First-principles data

Q: What does GW (G₀W₀@r2SCAN) give for BeCu2Cl4 (space group I-42m)?
A: The calculated largest energy gap near the Fermi level is 3.888 eV and the calculated energy gap between occupied and unoccupied states is 3.888 eV.

Q: What does PBEsol give for Sr(Ba) in Ba2CaF6 (space group Immm) (1 in 8)?
A: The calculated largest energy gap near the Fermi level is 6.681 eV and the calculated energy gap between occupied and unoccupied states is 6.681 eV.

Q: What does HSE06 give for Ga(In) in silver indium telluride (space group P-4m2) (1 in 8)?
A: The calculated largest energy gap near the Fermi level is 0.738 eV and the calculated energy gap between occupied and unoccupied states is 0.738 eV.
Experiment gives undoped AgInTe2 (chalcopyrite, I-42d) a band gap of 0.95 eV (thermal gap at 0 K).

Task: estimate the HSE06 result for a neutral Al vacancy in YAlCO (space group R-3m) (32-atom cell) (remark: doubtful: the k-mesh, or the interpolation on it, may be too coarse).
Answer: calculated largest energy gap near the Fermi level 0.615 eV, net magnetic moment of the simulation cell (spin only) 0.500 μ_B and maximum site-projected spin moment 0.071 μ_B

Task: estimate the SOGGA11 result for ilmenite-type LiNbO3 (space group R-3).
Answer: calculated largest energy gap near the Fermi level 4.081 eV and calculated energy gap between occupied and unoccupied states 4.081 eV
Experiment gives LiNbO3 (R3c) an optical gap of 3.83 eV (optical absorption).

Q: What does DSH give for Zn(Si) in tribarium silicate (space group I4/mcm) (1 in 4)?
A: The calculated largest energy gap near the Fermi level is 4.025 eV, the calculated energy gap between occupied and unoccupied states is 2.229 eV, the net magnetic moment of the simulation cell (spin only) is 2 μ_B and the maximum site-projected spin moment is 0.498 μ_B.

Task: estimate the HSE06 result for CsIrS2 (space group P63/mmc).
Answer: calculated largest energy gap near the Fermi level 2.287 eV and calculated energy gap between occupied and unoccupied states 2.287 eV

Task: estimate the PBEsol0 result for Zr(Mg) in B3 magnesium telluride (1 in 16).
Answer: calculated largest energy gap near the Fermi level 2.080 eV, calculated energy gap between occupied and unoccupied states 1.851 eV, net magnetic moment of the simulation cell (spin only) 2 μ_B and maximum site-projected spin moment 1.185 μ_B
Experiment gives undoped MgTe (zincblende, F-43m) a band gap of 3.4 eV (direct, low temperature).

Q: What does DD-RSH-CAM give for potassium silver carbonate (space group Ibca)?
A: The calculated largest energy gap near the Fermi level is 5.663 eV and the calculated energy gap between occupied and unoccupied states is 5.663 eV.

Task: estimate the r²SCAN result for Ga3Al5As7Sb (space group Cm).
Answer: calculated largest energy gap near the Fermi level 1.275 eV and calculated energy gap between occupied and unoccupied states 1.275 eV

Q: What does HSE06 give for Sb substituting for Zn in BeZnS2 (space group Pna21) (1 in 8)?
A: The calculated largest energy gap near the Fermi level is 1.238 eV, the calculated energy gap between occupied and unoccupied states is 1.238 eV, the net magnetic moment of the simulation cell (spin only) is 1 μ_B and the maximum site-projected spin moment is 0.336 μ_B.

Task: estimate the HISS result for Sn substituting for Si in Ba3SiI2 (space group Fddd) (1 in 4).
Answer: calculated largest energy gap near the Fermi level 0.685 eV and calculated energy gap between occupied and unoccupied states 0.685 eV

Q: What does HSEsol give for neutral V(O) in KAsSeO6 (space group P312) (27-atom cell)?
A: The calculated largest energy gap near the Fermi level is 3.795 eV and the calculated energy gap between occupied and unoccupied states is 3.795 eV.

Task: estimate the HSE06 result for Sr substituting for Na in NaBTiO4 (space group I-4) (1 in 5).
Answer: calculated largest energy gap near the Fermi level 3.703 eV, calculated energy gap between occupied and unoccupied states 2.184 eV, net magnetic moment of the simulation cell (spin only) 1 μ_B and maximum site-projected spin moment 0.742 μ_B

Task: estimate the HISS result for a sheet of TiSn4S5Se5.
Answer: calculated largest energy gap near the Fermi level 1.326 eV and calculated energy gap between occupied and unoccupied states 1.326 eV

Q: What does HSE06+D3(BJ) give for neutral V(In) (site 1 of 5) in In5GaTeSe5 (space group P3m1) (36-atom cell)?
A: The calculated largest energy gap near the Fermi level is 0.319 eV and the calculated energy gap between occupied and unoccupied states is 0.000 eV.

Q: What does r2SCAN+D3(BJ) give for Ga2Al2NP3 (space group Pm)?
A: The calculated largest energy gap near the Fermi level is 1.059 eV and the calculated energy gap between occupied and unoccupied states is 1.059 eV.

Q: What does SCAN+rVV10 give for Ga3AlSb4 (space group C2221)?
A: The calculated largest energy gap near the Fermi level is 0.342 eV and the calculated energy gap between occupied and unoccupied states is 0.342 eV.

Task: estimate the DD-r2SCANH result for CuInGa4Se8 (space group P-42m).
Answer: calculated largest energy gap near the Fermi level 1.460 eV and calculated energy gap between occupied and unoccupied states 1.460 eV

Task: estimate the r²SCAN result for CdSnWO6 (space group P42nm).
Answer: calculated largest energy gap near the Fermi level 2.532 eV and calculated energy gap between occupied and unoccupied states 2.532 eV

Task: estimate the vdW-DF3-opt2 result for Pt substituting for Sn in Ca2SnO4 (space group Pbam) (1 in 4).
Answer: calculated largest energy gap near the Fermi level 1.828 eV and calculated energy gap between occupied and unoccupied states 1.828 eV
As measured, undoped Ca2SnO4 (Pbam) has a band gap of 5.05 eV.

Q: What does HSE06 give for S(O) (site 4 of 4) in strontium dialuminate (space group C2/c) (1 in 14)?
A: The calculated largest energy gap near the Fermi level is 5.213 eV and the calculated energy gap between occupied and unoccupied states is 5.213 eV.
When SrAl4O7 (C2/c) is measured, the optical gap is 5.11 eV (powder, doped with 15% Dy3+, combustion synthesis, UV absorption).

Q: What does HSE06 give for MgZrIrIn (space group F-43m)?
A: The calculated largest energy gap near the Fermi level is 1.131 eV and the calculated energy gap between occupied and unoccupied states is 1.131 eV.

Q: What does GW (G₀W₀@HSE06) give for YTiNO2 (space group I212121)?
A: The calculated largest energy gap near the Fermi level is 2.576 eV and the calculated energy gap between occupied and unoccupied states is 2.576 eV.